Measurements on NaCaAlSi2O7 (melilite, P-421m) find a density of 2.912 g/cm³ (calculated from unit cell). According to r²SCAN, NaCaAlSi2O7 (space group Cmm2) has a mass density of 2.92 g cm⁻³, an energy above the convex hull of competing phases of 5 meV/atom and a cohesive energy per atom of 6.09 eV per atom.

At the HSE level, rhombohedral CaAl₂Sb₂O₇ (space group R32) shows a computed min. direct gap of 4.65 eV.

In experiments on GdCl3 (P63/m), the formation enthalpy is -1004 kJ/mol (298 K). At the r²SCAN level, GdCl3 (space group P63/m) shows a formation enthalpy of -2.60 eV per atom.

At the r2SCAN+rVV10 level, PaZr2 (space group Cmcm) shows a formation enthalpy of 0.04 eV per atom.

At the r2SCAN+U+rVV10 level, orthorhombic Sr₂MoO₄ (space group Cmce) shows an average volume per atom of 14.3 Å³/atom.

According to r²SCAN, hexagonal Ba₃InRu₂O₉ (space group P6₃/mmc) has a largest site-resolved magnetic moment of 1.37 μB, a spontaneous magnetization of 0.00 T and a min(E_non-FM) − E_FM of -10 meV per magnetic atom.

According to r²SCAN, the (001) surface of Mg2Zr (space group C2/m) has a ΔE_ads of undissociated H₂O at the r²SCAN level of -0.57 eV.

According to r²SCAN, orthorhombic Sc₂Nb₃Si₃ (011) (space group Cmcm) has a surface formation energy of 2.09 J/m².

At the r²SCAN level, orthorhombic Pd₄Ag₃ (space group Immm) shows a mass density of 11.20 g cm⁻³, an energy above the convex hull of competing phases of 12 meV/atom, a cohesive energy per atom of 3.62 eV per atom and a total density of states (TDOS) at E_F of 0.52 per eV per atom.

According to r²SCAN, rock-salt SrO (space group Fm-3m) has a self-trapped hole (STH) level above E_v of 1.32 eV, a self-trapping energy of the hole polaron of 0.36 eV and a depth of the self-trapped hole level on O of 1.32 eV.

At the r²SCAN level, tetragonal Ni₅Pd₃ (space group P4/mmm) (remark: the magnetic order is undecided) shows a largest site-resolved magnetic moment of 0.89 μB, a spontaneous magnetization of 0.53 T, a modulus of the electron spin polarization P(E_F) of 69 % and a min(E_non-FM) − E_FM of 2 meV per magnetic atom.

At the r²SCAN level, orthorhombic KGe₃As₃ (space group Pnma) shows an average volume per atom of 26.9 Å³/atom.

At the r²SCAN level, ScRh2Cd (space group Fm-3m) shows an average volume per atom of 16.3 Å³/atom.

At the r²SCAN level, monoclinic Ho₂HgO₄ (space group C2/m) shows a mass density of 9.71 g cm⁻³ and an energy above the convex hull of competing phases of -15 meV/atom.

At the r²SCAN level, orthorhombic La₈Ir₂₄Al₁₅Si (space group Cmm2) shows a formation enthalpy of -0.93 eV per atom.

According to r²SCAN, monoclinic Y₂MgBe₂Si₂O₁₀ (space group P2₁/c) has a shear modulus μ of 99 GPa and a modulus of elasticity of 247 GPa.

According to r²SCAN, orthorhombic Sc₃Ni₂Al₄ (space group Cmcm) has a shear modulus μ of 82 GPa and a modulus of elasticity of 199 GPa.

At the an optimally tuned hybrid with spin-orbit coupling level, tetragonal Hf₃GeO₈ (space group I4̄2m) shows a computed band gap of 7.07 eV.

According to r2SCAN+rVV10, a neutral Ag vacancy in AgZnInTe3 (space group C2221) has a change in total cell magnetization due to one vacancy of 0.00 μB.

According to r²SCAN, LiNi9O10 (space group P-1) has an average volume per atom of 8.9 Å³/atom.

According to r2SCAN+rVV10, AgZn2AlTe4 (space group I-4) has a mass density of 5.51 g cm⁻³, an energy above the convex hull of competing phases of 12 meV/atom and a cohesive energy per atom of 2.97 eV per atom.

According to HSE, CuInSiS4 (space group I-4) has an average volume per atom of 22.1 Å³/atom.

At the HSE level, hexagonal BaMg₂In₆O₁₂ (space group P6̄) shows a computed min. direct gap of 3.37 eV, a bandgap calculated with spin–orbit coupling (SOC) of 3.37 eV, a mass density of 6.78 g cm⁻³ and an energy above the convex hull of competing phases of 102 meV/atom.

At the r²SCAN level, tetragonal LaZn₃Si (space group I4mm) shows a mean formation energy of a set of vacancies of 1.59 eV.

At the GGA-PBEsol level, a neutral missing indium atom in tetragonal ScAgIn₂ (space group P4/mmm) (In-rich growth conditions) shows an energy of formation of 1.68 eV.

According to r²SCAN, Ga at infinite dilution in hexagonal Ni₂Si₃ (space group P6₃/mmc) has a Ga solution enthalpy of -0.04 eV, a ΔH_sol(Ga) at saturation of 0.23 eV, a Ga impurity relaxation volume Ω_rel of 2.8 Å3 and a solute–vacancy binding energy of gallium of 0.07 eV.

According to r²SCAN, cubic Mn₃Al (210) (space group Fm3̄m) has a work function Φ of 4.11 eV.

According to r²SCAN, the (21-30) surface of Hf5BSb3 (space group P63/mcm) has a surface formation energy of 1.23 J/m².

As measured, SiO2 (P42/mnm) has an optical gap of 8.75 eV (single crystal, 290 K, optical absorption threshold). At the HSE level, coesite (SiO2) (space group C2/c) shows a computed min. direct gap of 7.90 eV.

At the HSE06 without dispersion (on r2SCAN+rVV10's structures) level, trigonal Cd(OH)₂ (space group P3̄m1) (scheme: MBD-FI, parts: layers) shows an exfoliation energy E_exf at the HSE06 level with no vdW term of 8.5 meV Å⁻².

According to an optimally tuned hybrid (PBE-based, with a spin-orbit correction), parakeldyshite (Na₂ZrSi₂O₇) has a computed optimally tuned hybrid-functional separation between the lowest direct gap and the fundamental gap of 0.00 eV.

Measurements on BaSO4 (Pnma) find a density of 4.5 g/cm³ (orthorhombic, 298 K) and a cohesive energy of 5.06 eV per atom (298 K, standard enthalpy of atomisation). According to r²SCAN, orthorhombic BaSO₄ (space group Pnma) has a mass density of 4.45 g cm⁻³, an energy above the convex hull of competing phases of -157 meV/atom and a cohesive energy per atom of 5.18 eV per atom.